Within r2SCAN, B2NP (P-4m2) (under biaxial strain of -1% in the (001) plane) is found to have a calculated minimum vertical band gap of 1.545 eV.
Within WC+SOC, GaP (F-43m) (on the lattice of GaAs) is found to have a calculated minimum vertical band gap of 0.760 eV. In experiments on unstrained GaP (F-43m), the smallest direct gap is 2.78 eV (298 K, at zone centre).
Within GW (G0W0 from PBE), ZB gallium monoarsenide (+1.2% strain applied along the [110] axis) is found to have a calculated minimum vertical band gap of 1.233 eV. Experimentally, unstrained GaAs (ZnS type, F-43m) has a band gap of 1.35 eV (298 K).
Within PBEsol, NaTlO2 (R-3m) (at 3 gigapascals) is found to have a calculated minimum vertical band gap of 0.824 eV.
Within HSE06@PBE, PbSb2O6 (P-31m) (+2% biaxial strain in the (0001) plane, other dimensions held) is found to have a calculated minimum vertical band gap of 3.280 eV.
Within HSE03, ScAlN2 (P-4m2) is found to have a calculated minimum vertical band gap of 3.999 eV.
rock-salt calcium monoselenide (Fm-3m) ((001) plane strained biaxially by -3%, remaining dimensions unchanged) was studied in GW (G0W0 from PBE), where its calculated minimum vertical band gap equals 4.395 eV. Measurements on unstrained CaSe (NaCl type, Fm-3m) find a smallest direct gap of 4.9 eV (single crystal, 2 K, direct gap at X point).
Within PBEsol0, CdZnSe2 (P-4m2) is found to have a calculated minimum vertical band gap of 2.423 eV. In experiments on CdZnSe2 (alloy, F-43m), the band gap is 2.1 eV (experimental value quoted from Adachi's 2009 compilation).